Computed values

- GdCoIn5 [P4/mmm]: DFT-r2SCAN calculated band-gap energy 0.00 eV
- Cu2TeCl2 [P-1]: DFT-HSE06 calculated band-gap energy 0.43 eV
- Al2AsSe [P4/mmm]: DFT-r2SCAN calculated band-gap energy 0.00 eV
- MgNi2F6 [P4_2/mnm]: DFT-HSE06 calculated band-gap energy 6.48 eV
- Ba8Zn7Tc(CO3)8F16 [P-6]: PBE0 calculated band-gap energy 3.30 eV
- LiGeON [Pca2_1]: DFT-HSE06 calculated band-gap energy 5.12 eV
- Y2CoGe6 [Fm-3m]: DFT-r2SCAN calculated band-gap energy 0.00 eV
- BaBi2Ta2O9 [I4/mmm]: DFT-r2SCAN calculated band-gap energy 2.62 eV
- Nb8CrRh23 [P4/mmm]: DFT-r2SCAN calculated band-gap energy 0.00 eV
- Ca3MoO6 [R-3]: DFT-HSE06 calculated band-gap energy 4.02 eV
- SrTa2O3(PO4)2 [R-3m]: DFT-HSE06 calculated band-gap energy 4.22 eV
- YAuPb [F-43m]: DFT-r2SCAN calculated band-gap energy 0.00 eV
- GaAlS3 [Cc]: DFT-HSE06 calculated band-gap energy 3.34 eV
- Rb4Au6Se3S2 [P31m]: G0W0 with spin-orbit coupling calculated band-gap energy 3.31 eV
- Hf3Al [P6_3/mmc]: r2SCAN+rVV10 calculated band-gap energy 0.00 eV
- BiGa2S4 [P4/nnc]: DD-RSH-CAM with spin-orbit coupling calculated band-gap energy 2.81 eV
- Sr24Ti7SnO40 [I-4m2]: r2SCANh calculated band-gap energy 3.97 eV
- InP: r2SCAN+rVV10 calculated band-gap energy 1.05 eV; vs experiment: band gap = 1.3 eV (sphalerite)
- chalcopyrite CuAlSe2 [I-42d]: DFT-HSE06 calculated band-gap energy 2.34 eV; vs experiment: band gap = 2.7 eV
- SrCa3La2Sb2O12 [P1]: DFT-HSE06 calculated band-gap energy 5.76 eV
- BiBO3 [P2_1/c]: DFT-HSE06 calculated band-gap energy 4.35 eV
- TlZnPO4 [P2_1]: DFT-HSE06 calculated band-gap energy 5.08 eV
- langasite-type Ca3Ga3NbSi2O14: DFT-HSE06 calculated band-gap energy 5.34 eV
- Ge2Te3 [P-3]: DFT-HSE06 calculated band-gap energy 1.97 eV
- CdIn4As4Se [R3m]: r2SCAN+rVV10 calculated band-gap energy 0.12 eV
- ZnGa2GeN4 [I-42m]: r2SCANh calculated band-gap energy 2.88 eV; vs experiment: ZnGa2GeN4 (alloy, P63mc): band gap = 3.02 eV
- Ba16Ag8Sc7GaO32 [I4/mmm]: DFT-HSE06 calculated band-gap energy 3.20 eV
- ordered Hf0.5Zr0.5O2 [P2_1/c]: DFT-HSE06 calculated band-gap energy 5.42 eV
- Ag3GeO4 [P-43n]: DFT-r2SCAN calculated band-gap energy 0.00 eV
- SrGa2As2 [R-3m]: DFT-HSE06 calculated band-gap energy 0.20 eV
- La3BiS6 [P2_1/m]: DFT-HSE06 calculated band-gap energy 1.78 eV
- YS2 [P2_1/c]: DD-RSH-CAM with spin-orbit coupling calculated band-gap energy 1.19 eV